HfSe2 in Pnma by HSE -> theoretical smallest direct gap 0.813 eV [observed: HfSe2 (1T, P-3m1): smallest direct gap = 2.02 eV (reflectivity)]
monoclinic magnesium metagermanate in P21/m, No. 11, +1.5% uniaxial strain along [010] by r²SCAN+D3(BJ) -> theoretical smallest direct gap 3.863 eV [observed: unstrained MgGeO3 (Pbca): optical gap = 5.68 eV (polycrystal, 295 K, diffuse reflectance)]
trigonal Au1 La1 O8 S1 Se1 in P3m1, No. 156 by GW (G0W0 from r²SCAN) -> theoretical smallest direct gap 4.157 eV
trigonal Ge4 S3 Sn2 Te3 in P3m1, No. 156 by HSE -> theoretical smallest direct gap 0.755 eV
stannite CZGS in I-42m, No. 121, +3% shear strain between [001] and [100] by HSE -> theoretical smallest direct gap 1.671 eV, median energy of the optical transitions 6.378 eV [observed: unstrained Cu2ZnGeS4 (stannite, I-42m): band gap = 2.25 eV (300 K, direct)]
monoclinic C9H10P2 in P21, No. 4 by DFT-LDA -> theoretical smallest direct gap 3.255 eV
perovskite rubidium calcium hydride by evGW@r²SCAN -> theoretical smallest direct gap 7.389 eV
monoclinic O8 P2 Rb1 Ta1 in C2/m, No. 12, +1.5% uniaxial strain along [001] by HSE -> theoretical smallest direct gap 5.137 eV
tetragonal Cu1 Mg1 Rb1 Te2 in I-4m2, No. 119 by HSE -> theoretical smallest direct gap 2.608 eV
Ga3AlSe3S in P3m1 by TPSSh -> theoretical smallest direct gap 2.046 eV, median energy of the optical transitions 5.868 eV
triclinic C9H5N in P-1, No. 2, at 1 GPa by HSE06+D3(BJ) -> theoretical smallest direct gap 3.948 eV
tetragonal Bi1 Co2 Ga1 Nb2 in I-42d, No. 122 by r²SCAN -> theoretical smallest direct gap 1.085 eV
Na2BePbP2 in P3m1, -1% biaxial strain in the (0001) plane by DFT-LDA (remark: doubtful: the gap is so narrow that the bands may be crossed or inverted) -> theoretical smallest direct gap 0.607 eV
monoclinic Ag3 Cd2 O6 Sb1 in C2/m, No. 12 by HSE -> theoretical smallest direct gap 1.568 eV
tetragonal Se4 Si1 Zn2 in I-42d, No. 122 by vdW-DF-cx -> theoretical smallest direct gap 1.438 eV
ThZrTiO6 in Cm, +1.6% uniaxial strain along [100], other dimensions held by DD-RSH-CAM+SOC -> theoretical smallest direct gap 6.466 eV
monoclinic C6H6Se6 in P21/c, No. 14, on the lattice of C6H6S6 by r²SCANh -> theoretical smallest direct gap 2.498 eV
tetragonal Cd2 Hg2 Mg1 Se5 in I-4m2, No. 119, +1.6% biaxial strain in the (001) plane, other dimensions held by HSE -> theoretical smallest direct gap 0.914 eV, energy relative to the unstrained cell 4.274 meV/atom, mean in-plane stress, positive in tension 1.602 GPa
orthorhombic Br1 I1 in Cmcm, No. 63, -2% biaxial strain in the (001) plane by revPBE0 -> theoretical smallest direct gap 3.202 eV
tetragonal Cd1 Mg1 O2 in P4/nmm, No. 129 by GGA-PBEsol -> theoretical smallest direct gap 1.560 eV
cubic zinc(II) selenide in I-43m, No. 217 by GW (G0W0 from HSE06) -> theoretical smallest direct gap 3.388 eV, median energy of the optical transitions 7.106 eV [observed: ZnSe (cubic, F-43m): band gap = 2.8 eV]
tetragonal As1 F5 Fr2 O1 in I4mm, No. 107, at 1.5 GPa by r²SCAN -> theoretical smallest direct gap 4.098 eV
trigonal Cd3 S1 Sn1 Te3 in P3m1, No. 156 by r²SCAN+rVV10 (remark: doubtful: the gap is so narrow that the bands may be crossed or inverted) -> theoretical smallest direct gap 1.422 eV
orthorhombic Ca1 O2 Zn1 in Pmmn, No. 59 by HSEsol -> theoretical smallest direct gap 4.446 eV, hole mass (harmonic mean over directions) 0.840 m_e
trigonal Mg1 Pb1 Se3 Zn1 in P3m1, No. 156, on the lattice of PbCdZnSe3 by GLLB-SC -> theoretical smallest direct gap 2.526 eV
monoclinic Ag3 O1 P1 Se3 in Cm, No. 8 by mBEEF -> theoretical smallest direct gap 1.295 eV
orthorhombic Cu2 Pb1 Si1 Te4 in I222, No. 23, on the lattice of BaCu2SiTe4 by SCAN -> theoretical smallest direct gap 0.590 eV
monoclinic Al3 As1 In1 P2 Sb1 in Cm, No. 8, +1% biaxial strain in the (100) plane by HSE -> theoretical smallest direct gap 1.528 eV, hole mass (harmonic mean over directions) 0.249 m_e, energy relative to the unstrained cell 2.341 meV/atom, mean in-plane stress, positive in tension 1.535 GPa
ZrTiS4 in C2/m by DFT-LDA -> theoretical smallest direct gap 0.225 eV
orthorhombic Au2 Ba1 Hf1 Se4 in I222, No. 23 by HSE -> theoretical smallest direct gap 2.347 eV
trigonal Cr1 Se4 Te2 W2 in P3m1, No. 156, at 2 GPa by evGW0@r²SCAN -> theoretical smallest direct gap 0.804 eV
tetragonal strontium zirconium oxide, at 6 GPa by HSE -> theoretical smallest direct gap 5.459 eV